r2SCAN gives MgCuPS4 [I-4] a modulus of elasticity in shear of 19 GPa and a Young's modulus E of 50 GPa.

the study of doping limits (r2SCAN, against HSE06's band edges) gives InKRb2Sb2 [Ibam] an E_C − E_F at the n-type doping limit of -0.23 eV.

HSEsol gives Ga7In7Ag13TlO28 [P3] a calculated SOC-corrected band gap of 1.67 eV, a volumetric mass density of 7.57 g/cm³ and an energy relative to competing phases of 73 meV/atom.

HSE06 predicts that TaTiO3N [P21/c] has an average volume per atom of 10.2 A^3/atom.

HSE06 predicts that Th3Cu2S7 [P21/c] has a calculated E_g^dir of 2.21 eV and a calculated SOC-corrected band gap of 2.20 eV.

r2SCAN predicts that Hf2Te [P4/nmm] has a volumetric mass density of 10.56 g/cm³, an energy relative to competing phases of 14 meV/atom, a cohesive energy of 5.57 eV per atom and a density of states at the Fermi energy of 0.56 per eV per atom.

r2SCAN+U+rVV10 predicts that Na2Co5O10 [C2/m] has a calculated E_g^dir of 1.00 eV.

r2SCAN gives B6AsP5 [C222] an average volume per atom of 12.0 A^3/atom.

r2SCAN+rVV10 gives the (20-21) facet of SF6 [P-3m1] a surface energy γ of 0.11 J m⁻².

HSE06 predicts that InNaGe2O6 [C2/c] has a ΔH_f of -1.78 eV per atom.

r2SCAN gives Mg2PbO4 [P21/c] a magnetic moment per atom of 0.00 Bohr magnetons per atom.

r2SCAN predicts that BiPb2KSe4 [R-3m] has a volumetric mass density of 6.66 g/cm³, an energy relative to competing phases of 5 meV/atom and a cohesive energy of 3.15 eV per atom.

r2SCAN gives Na3YI2Br4 [P21/c] a modulus of elasticity in shear of 9 GPa and a Young's modulus E of 23 GPa.

r2SCAN predicts that pyrochlore AgSbO3 has a volumetric mass density of 6.76 g/cm³, an energy relative to competing phases of -53 meV/atom and a cohesive energy of 3.91 eV per atom.

r2SCAN+rVV10 gives Sn6InBiTe8 [Fm-3m] an average volume per atom of 32.0 A^3/atom.

r2SCAN+rVV10 predicts that ThPbO4 [P21/c] has a calculated E_g of 1.73 eV.

the study of a defect (r2SCAN+rVV10, along one configuration coordinate) gives Te on I's site in NaAlI4 [Pnma] a HR factor of the defect of 48.8.

r2SCAN+rVV10 gives As4S4 [C2/c] an average volume per atom of 25.1 A^3/atom. Experiment gives it a volume of 25.21 Å³/atom (diffraction).

r2SCAN predicts that the (100) surface of Ti8Ge15WO48 [P1] has a surface energy γ of 0.64 J m⁻².

r2SCAN predicts that WCr [Pm-3m] has a bulk elastic modulus of 294 GPa.

r2SCAN+rVV10 predicts that WCrSiO8 [C2221] has a ΔH_f of -2.22 eV per atom.

r2SCAN predicts that Sb as a dilute alloying solute in Al7Cu24Sb [Imm2] has an impurity solution enthalpy of 0.79 eV, a dopant solution energy at the solubility limit of 0.79 eV, an impurity relaxation volume Ω_rel of 9.3 Å3 and a binding energy E_bind between a dopant atom and a vacancy of 0.40 eV.

r2SCAN+rVV10 gives Au2Na8Te5Cl30 [P-1] a ΔH_f of -1.21 eV per atom.

r2SCAN predicts that ZnMgSi2N4 [Pc] has a ΔH_f of -1.17 eV per atom.

r2SCAN+rVV10 gives Zr2O3Se [P4/nmm] a calculated E_g of 2.03 eV.

r2SCAN gives ScMoGe [P-62m] an average volume per atom of 17.5 A^3/atom.

r2SCAN+rVV10 predicts that Mg12SbTe10I [P-42m] has a volumetric mass density of 3.73 g/cm³, an energy relative to competing phases of 26 meV/atom and a cohesive energy of 3.09 eV per atom.

HSE06 predicts that Mg6CdZnO8 [Fm-3m] has a magnetic moment per atom of 0.00 Bohr magnetons per atom.

PBEsol gives the (0001) facet of Mo2Ti3GeC4 [P63/mmc] a surface energy γ of 1.95 J m⁻².

HSE06+D3 predicts that BaRb2O2 [P212121] has a calculated E_g^dir of 2.98 eV, a calculated SOC-corrected band gap of 2.95 eV, a volumetric mass density of 4.88 g/cm³ and an energy relative to competing phases of 24 meV/atom.

r2SCAN predicts that the (111) surface of Fe5SiB2 [I4/mcm] has a surface energy γ of 2.47 J m⁻².

r2SCAN+rVV10 gives RaB2O4 [Pnnm] a magnetic moment per atom of 0.00 Bohr magnetons per atom.